Calculated properties

InAl3O6 in R3 (+1.5% biaxial strain in the (11-20) plane) was studied in SevenNet-0+D3(BJ) (machine-learned potential), where its volume equals 9.7 Å^3/atom.
YInN$_{2}$ in P4/nmm, #129 was studied in PET-MAD-S 1.6+D3(BJ) (machine-learned potential), where its volume equals 13.5 Å^3/atom.
TiSiS$_{2}$ in Pmm2, #25 (uniaxial [100] strain of +1.5%) was studied in DFT-LDA, where its volume equals 16.2 Å^3/atom.
Within MACE-MPA-0 (machine-learned potential), SnGe$_{2}$Si$_{2}$ in Cm, #8 ((100) in-plane biaxial strain of -2%) is found to have a volume of 23.6 Å^3/atom.
NiFe in R-3m, #166 was studied in PET-OMat-S (machine-learned potential), where its volume equals 11.2 Å^3/atom. Experimentally, NiFe (P4/mmm) has a volume of 11.49 Å³/atom (diffraction).
Within PET-OMat-S (machine-learned potential), Sn$_{2}$PbSi$_{5}$ in Cmm2, #35 ((001) in-plane biaxial strain of +1%) is found to have a volume of 26.5 Å^3/atom.
Within PET-OMAD-S (machine-learned potential), Sn$_{2}$CGe in R3m, #160 is found to have a volume of 21.6 Å^3/atom.
Within r2SCAN meta-GGA, InGa$_{2}$As$_{3}$ in Pm, #6 (ordered Pm structure with 50% unlike-atom pairs) is found to have a volume of 24.6 Å^3/atom.
Within DFT (PBE), MnRu$_{3}$Si$_{3}$ in Pnma, #62 is found to have a volume of 12.7 Å^3/atom.
reidite (ZrSiO$_{4}$) in I4$_{1}$/a, #88 was studied in SevenNet-0+D3(BJ) (machine-learned potential), where its volume equals 10.0 Å^3/atom. In the lab, it shows a volume of 9.81 Å³/atom (diffraction).
Within PET-MAD-S 1.6 (machine-learned potential), WC-type TaC in P-6m2 is found to have a volume of 11.6 Å^3/atom. In the lab, TaC (Fm-3m) shows a volume of 11.04 Å³/atom (diffraction).
Within DFT (PBE), VO$_{2}$(R) (ferromagnetic (001) sheets with alternating magnetization) (remark: doubtful: the cell isn't fully relaxed) is found to have a volume of 9.8 Å^3/atom. In experiments on VO2 (P42/mnm), the volume is 9.77 Å³/atom (diffraction).
Within DFT (PBE), Ag$_{3}$Zn$_{3}$Ga$_{2}$ in P-6m2, #187 is found to have a volume of 16.4 Å^3/atom.
Within MACE-MPA-0 (machine-learned potential), Ti$_{2}$Mo$_{2}$CN in Cmmm, #65 is found to have a volume of 12.4 Å^3/atom.
Within SevenNet-l3i5+D3(BJ) (machine-learned potential), Rb$_{2}$KAlF$_{6}$ in Fm-3m, #225 is found to have a volume of 16.6 Å^3/atom.
HfTi$_{3}$N$_{4}$ in P4/mmm, #123 was studied in GFN1-xTB (tight binding), where its volume equals 9.5 Å^3/atom.
Within DFT (PBE), ZrTa$_{2}$HfN$_{4}$ in Cmmm, #65 (at 3 GPa) is found to have a volume of 11.2 Å^3/atom.
ScVSi2 in Pmn21 (+1% biaxial strain in the (001) plane) was studied in DFT (PBE), where its volume equals 15.7 Å^3/atom.
Within DFT (PBE), CuAsSe$_{2}$ in R3m, #160 is found to have a volume of 24.5 Å^3/atom.
In3NSb2 in P3m1 was studied in DFT (PBE), where its volume equals 29.6 Å^3/atom.
Within MACE-MPA-0 (machine-learned potential), LaNaTi$_{2}$O$_{6}$ in P4/mmm, #123 is found to have a volume of 12.0 Å^3/atom.
HfWO5 in Pmn21 was studied in PET-OMat-S (machine-learned potential), where its volume equals 14.6 Å^3/atom.
MgZn$_{2}$Te$_{3}$ in P3m1, #156 ((11-20) in-plane biaxial strain of -1.6%) was studied in r2SCAN meta-GGA, where its volume equals 29.7 Å^3/atom.
Within SevenNet-l3i5 (machine-learned potential), Ti$_{2}$NbN$_{3}$ in Immm, #71 is found to have a volume of 10.1 Å^3/atom.